DFT results

At the PBEsol level, CsAg2RhF6 [R-3] (+1.6% uniaxial strain along [11-20], other dimensions held) shows a theoretical bandgap of 1.5 eV. At the vdW-DF3-opt1 level, TiHfSi2 [Pmc21] shows a theoretical bandgap of 0.0 eV. At the LDA level, potassium calcium indium iodide (KCa₂InI₆) [R3] shows a theoretical bandgap of 2.9 eV. At the PBEsol level, calcium magnesium telluride (CaMgTe₂) [R3̄m] shows a theoretical bandgap of 1.6 eV. At the HSE06+D3(BJ) level, 2H-TaS₂ (+1.5% axial strain in the [11̄00] direction) shows a theoretical bandgap of 0.0 eV. According to PBEsol, Ru4C2SSe [P-6m2] has a theoretical bandgap of 0.0 eV. According to HSEsol, MgZn₂S₂Se [P3m1] has a theoretical bandgap of 2.7 eV. At the HISS+SOC level, indium gallium aluminum phosphide (In₂GaAlP₄) [Pm] shows a theoretical bandgap of 2.1 eV. When Al0.25Ga0.25In0.5P (alloy, F-43m) is measured, the band gap is 2.25 eV (disordered alloy, at direct-indirect crossover composition). According to TM, cesium thallium tantalum selenide (Cs₂TlTaSe₄) [I4̄2m] has a theoretical bandgap of 2.3 eV. According to HSE06, niobium carbide (NbC) [Pm3̄m] has a theoretical bandgap of 0.0 eV. When NbC (NaCl type, Fm-3m) is measured, the band gap is 0 eV (a metal, no gap). According to WC, the Mg-Ag-Zn-Hg compound Mg₂AgZn₂Hg [C2/m] (+1.5% equibiaxial strain in (001)) has a theoretical bandgap of 0.0 eV. At the PBEsol+DMFT level, iridium cobalt germanide (IrCoGe₄) [P4/mmm] shows a theoretical bandgap of 0.0 eV. According to HSEsol, the Ca-Ag-In compound Ca₂AgIn [P4/mmm] has a theoretical bandgap of 0.0 eV. At the DD-PBE0 level, RhClI₂ [C2/m] shows a theoretical bandgap of 2.0 eV. According to WC, potassium lithium arsenide (K₂LiAs) [R3m] has a theoretical bandgap of 0.4 eV. According to DD-RSH-CAM, Sr3CaS4 [Pm-3m] has a theoretical bandgap of 4.2 eV. According to LDA, Ag₂HgSnS₂Se₂ [Fmm2] (+1.2% equibiaxial strain in (001)) has a theoretical bandgap of 0.0 eV. According to HSE06, RbAlC2O6 [R-3] (on the lattice of KAlC2O6) has a theoretical bandgap of 6.7 eV. According to LAK, molybdenum aluminum boride (Mo₈Al₃B) [P422] has a theoretical bandgap of 0.0 eV. According to rVV10, hafnium platinum sulfide (HfPt₄S₁₀) [C2/m] has a theoretical bandgap of 0.6 eV. According to r2SCAN, Ga2Se3 [I41md] (+1.2% biaxial strain in the (001) plane) has a theoretical bandgap of 2.3 eV. Experimentally, unstrained Ga2Se3 (phase not stated) has a band gap of 2.0 eV. At the PBEsol+D3(BJ) level, wurtzite MgTe [P63mc] shows a theoretical bandgap of 2.6 eV. Measurements on it find a band gap of 3.49 eV (β, wurtzite, direct). According to TASK, manganese cadmium zinc oxide (Mn₂CdZnO₄) [I4̄2m] (remark: not the ground state) has a theoretical bandgap of 0.0 eV. At the HSE06 level, CaZnP [C2/m] (+3% uniaxial strain along [010]) shows a theoretical bandgap of 1.1 eV. According to DSH+SOC, SrMg₄S₂O₃ [Cm] has a theoretical bandgap of 4.2 eV. At the r2SCAN level, Si₂S₃O [C2] (+1% equibiaxial strain in (010)) shows a theoretical bandgap of 3.8 eV. At the HSE06 level, AgGaTe2 [I-42d] shows a theoretical bandgap of 1.2 eV. Experimentally, AgGaTe2 (I-42d) has a band gap of 1.32 eV. At the AM05 level, potassium lead antimonide (KPbSb) [P6₃mc] shows a theoretical bandgap of 0.3 eV. At the B3LYP level, BN [F4̄3m] shows a theoretical bandgap of 6.5 eV. In experiments on BN (F-43m), the band gap is 6.4 eV (zincblende, 300 K, indirect). At the revM11 level, yttrium scandium indium nitride (YScIn₂N₄) [P4/mmm] (+3.6% biaxial strain in (001), no Poisson relaxation) (remark: doubtful) shows a theoretical bandgap of 5.0 eV. At the OFR2 level, the Mg-Ru-Pt-Al compound MgRuPtAl [F4̄3m] shows a theoretical bandgap of 0.0 eV. According to PBEsol, titanium iron phosphide (Ti₂Fe₃P₂) [R3m] has a theoretical bandgap of 0.9 eV.